DFT results

Formula	Space group	Case	Method	Result	lab value
Ba2HfSnO6	Fm-3m	neutral O vacancy, O-rich	r2SCAN+rVV10	ΔEf 5.37 eV	-
trigonal Mg9Hg8Br18	P-31m	-	r2SCAN	E_form -1.29 eV/atom	-
orthorhombic LaFeO3	Pnma	-	r2SCAN+U	largest atomic magnetic moment 3.93 μ_B; magnetic polarization J 0.00 T; ferromagnetic stabilization energy relative to the lowest competing magnetic order -239 meV per magnetic atom	ordered moment = 4.4 μB (for Fe, 110 K, neutron powder diffraction), saturation magnetisation = 0.00829 T (orthoferrite (perovskite), 298 K, weak net moment of canted antiferromagnet)
NiAs-type PtSb	-	(10-10) slab, sites: 2	the study of adsorption in the RPA (on RPBE's orbitals and structures)	ΔE_RPA (top − best non-top site) for H adsorption 0.46 eV; RPA energy of atop CO relative to its most stable non-atop site 0.17 eV	-
trigonal Cd(OH)Br (cadmium hydroxybromide)	P-3m1	-	r2SCAN	mean atomic volume 17.2 A^3/atom	-
orthorhombic AuBi	Cmcm	-	r2SCAN	E_form 0.00 eV/atom	-
HfVO3	R-3	-	r2SCAN+U	bulk modulus B 169 GPa	-
orthorhombic YGe	Cmcm	-	r2SCAN	density 5.46 g cm⁻³; E_hull (compound itself excluded from the hull) 61 meV/atom; cohesive energy Ec 4.92 eV/atom; N(EF) 0.34 per eV per atom	-
monoclinic Li2Al2VO5	C2/m	-	r2SCAN+U	bulk modulus B 164 GPa	-
orthorhombic Mg22SnTe24	Pmm2	(111) slab	r2SCAN	E_surf 0.49 J m⁻²	-
MgMo2Si2	P4/mbm	(201) surface	r2SCAN	E_surf 2.18 J m⁻²	-
ScSbS3	Pnma	-	evGW0 from r2SCAN	evGW0 direct band gap 2.63 eV	-